{"compound": "tetragonal Ir₃RhIn₄(100)", "space_group": "I4/mmm, #139", "system": "film 11.4 angstroms in thickness", "method": "r2SCAN+SOC", "remark": "doubtful: it includes the strain energy of another functional's geometry", "surface energy per unit area [J m⁻²]": 1.12}
{"compound": "trigonal Mo₂PtC(101̄0)", "space_group": "P3̄m1, #164", "system": "film 7.5 angstroms in thickness", "method": "PBEsol", "near-Fermi-level density of states (DOS, window half-width ≈ 0.2 eV) [states/eV per atom]": 0.707}
{"compound": "orthorhombic Pt₃Cu₂In(010)", "space_group": "Cmmm, #65", "system": "film 18.1 angstroms in thickness", "method": "HSE06", "theoretical E_gap [eV]": 0.00}
{"compound": "Cu2CdGeSeTe3", "space_group": "Cm", "system": "(010) surface, 4.3 Å film", "method": "PET-OMat-S (machine-learned potential)", "surface energy per unit area [J m⁻²]": 0.32}
{"compound": "ilmenite-type MgGeO₃(101̄1)", "system": "film 16.4 angstroms in thickness", "method": "vdW-DF-cx", "electron affinity χ [eV]": 3.36}
{"compound": "monoclinic ZrO₂", "space_group": "P2₁/c, #14", "system": "magnesium incorporated on the zirconium sublattice, site fraction 1/8", "method": "DD-RSH-CAM", "remark": "doubtful", "theoretical widest DOS gap near the Fermi level EF [eV]": 3.679, "experimental value": "undoped ZrO2 (P21/c): band gap 5.5 eV"}
{"compound": "monoclinic Ca₄IrCu(001)", "space_group": "C2/c, #15", "system": "film 5.3 angstroms in thickness", "method": "HISS", "theoretical E_gap [eV]": 0.00}
{"compound": "double perovskite MgLa₂GeO₆", "method": "HSE03", "theoretical widest DOS gap near the Fermi level EF [eV]": 5.741, "theoretical ε(lowest unoccupied) − ε(highest occupied) [eV]": 5.741}
{"compound": "tetragonal K₂AsOF₅", "space_group": "I4mm, #107", "method": "PBEsol", "isotropic shear modulus μ (Hill approximation) [GPa]": 9.21, "isotropic Young's modulus in the Voigt–Reuss–Hill (VRH) scheme [GPa]": 23.99, "C11 [GPa]": 35.15, "C12 [GPa]": 13.18, "C13 [GPa]": 13.91, "C33 [GPa]": 29.82}
{"compound": "orthorhombic Bi₂SeO₆(110)", "space_group": "Ccce, #68", "system": "film 10.7 angstroms in thickness", "method": "r2SCAN", "electron affinity χ [eV]": 3.64}
{"compound": "tetragonal ordered TiIn₀.₅Ga₀.₅", "space_group": "P4/mmm, #123", "method": "HSE06", "near-Fermi-level density of states (DOS, window half-width ≈ 0.2 eV) [states/eV per atom]": 0.482, "Fermi-surface average of vF [10⁵ m/s]": 4.366}
{"compound": "Rb₂NaRhBr₆", "system": "(10-10) film, thickness t ≈ 13 Å (ordered-cell indices), Cs substitution at the outermost Rb sites", "method": "MGGAC", "IP [eV]": 5.89}
{"compound": "monoclinic Sr₂Pt₂Al₃", "space_group": "C2/m, #12", "method": "SOGGA", "theoretical E_gap [eV]": 0.00}
{"compound": "FeGa₂Al₆", "system": "(10-10) film, thickness t ≈ 12 Å (ordered-cell indices), Zr substitution at the outermost Al sites", "method": "PBEsol", "net spin moment [Bohr magnetons per atom]": 0.10}
{"compound": "trigonal Mg₃Cd₂ZnS₆", "space_group": "P3m1, #156", "system": "neutral interstitial hydrogen, 48-atom supercell", "method": "DD-r2SCANH", "remark": "doubtful", "net μ_spin per cell [Bohr magnetons]": 0.500, "highest spin magnetic moment among all atomic sites [Bohr magnetons]": 0.105}
{"compound": "orthorhombic Zr₃CoRh₂Cu₃Si₆", "space_group": "F222, #22", "method": "AM05", "remark": "doubtful: it includes the strain energy of another functional's geometry", "formation enthalpy [eV atom⁻¹]": -0.78}
{"compound": "Ca4Cu3AgTe4F4", "space_group": "I-42m", "method": "r2SCAN", "ΔH_mix relative to CaCuTeF (P4/nmm) and CaAgTeF (P4/nmm) [meV/atom]": 12.93}
{"compound": "CoPdNi3", "space_group": "R3m", "system": "(11-20) surface, 7.6 Å film", "method": "r2SCAN", "surface energy per unit area [J m⁻²]": 2.02}
{"compound": "hexagonal YZrB₄", "space_group": "P6/mmm, #191", "method": "HSE06", "near-Fermi-level density of states (DOS, window half-width ≈ 0.4 eV) [states/eV per atom]": 0.195}
{"compound": "Bi3InSe6", "space_group": "Cmc21", "system": "Ga substituting for In, 1 in 4", "method": "B1WC", "theoretical widest DOS gap near the Fermi level EF [eV]": 1.547, "theoretical ε(lowest unoccupied) − ε(highest occupied) [eV]": 1.547, "experimental value": "Bi1.5In0.5Se3 (alloy, R-3m): band gap 0.6 eV (film, optical)"}
{"compound": "trigonal HfPd₃Ga₂", "space_group": "P3̄m1, #164", "system": "lithium incorporated on the palladium sublattice (next to 7 Ga, 1 Hf and 6 Pd), site fraction 1/18", "method": "PBEsol", "substitution energy E_sub [eV]": 0.47}
{"compound": "orthorhombic In₃Sn₅", "space_group": "Pmmm, #47", "system": "neutral indium-site vacancy (next to 2 In and 10 Sn), 32-atom supercell", "method": "HSE06", "near-Fermi-level density of states (DOS, window half-width ≈ 0.4 eV) [states/eV per atom]": 0.461}
{"compound": "trigonal Ga₆Se₅S", "space_group": "P3m1, #156", "system": "neutral selenium-site vacancy (site 2 of 5), 36-atom cell, chemical potentials of the pure elements", "method": "rVV10", "defect formation energy [eV]": 2.60}
{"compound": "orthorhombic V₃C(100)", "space_group": "Pmmn, #59", "system": "film 6.2 angstroms in thickness", "method": "r2SCAN", "remark": "doubtful: the run may have ended in a false, metastable or unconverged electronic or spin state", "electron work function [eV]": 4.31}
{"compound": "ilmenite-type CaSnO₃(112̄0)", "system": "film 5.5 angstroms in thickness", "method": "BLYP", "IP [eV]": 5.57, "experimental value": "CaSnO3 (Pnma): ionisation energy 8.207 eV (film, 17 nm, in situ UPS)"}
{"compound": "hexagonal UHg₂(101̄0)", "space_group": "P6/mmm, #191", "system": "film 17.6 angstroms in thickness", "method": "HSE06", "net spin moment [Bohr magnetons per atom]": 1.15}
{"compound": "trigonal SbTeCl", "space_group": "P3m1, #156", "system": "neutral tellurium-on-chlorine antisite defect, 27-atom cell, chemical potentials of the pure elements", "method": "LDA", "remark": "doubtful: it includes the strain energy of another functional's geometry", "defect formation energy [eV]": 1.70}
{"compound": "rhombohedral Mg₆In₈Ga", "space_group": "R3̄, #148", "system": "neutral interstitial indium, 30-atom cell, chemical potentials of the pure elements", "method": "HSE06", "remark": "doubtful: it includes the strain energy of another functional's geometry", "defect formation energy [eV]": 0.54}
{"compound": "Fe2P2O7", "space_group": "P21/c", "method": "GAM", "net spin moment [Bohr magnetons per atom]": 0.73}
{"compound": "monoclinic Rh₃PtGa₂", "space_group": "P2/m, #10", "system": "neutral rhodium-on-gallium antisite defect, 24-atom supercell", "method": "HSE06", "near-Fermi-level density of states (DOS, window half-width ≈ 0.4 eV) [states/eV per atom]": 0.576}
{"compound": "monoclinic Li₅IrO₄", "space_group": "C2/m, #12", "system": "neutral interstitial hydrogen, 30-atom cell, chemical potentials of the pure elements", "method": "r2SCAN", "remark": "doubtful: it includes the strain energy of another functional's geometry", "defect formation energy [eV]": 0.20}
{"compound": "tetragonal K₃In₂Br₅", "space_group": "I4/mmm, #139", "method": "PBEsol", "volume per atom [Å3/atom]": 34.6}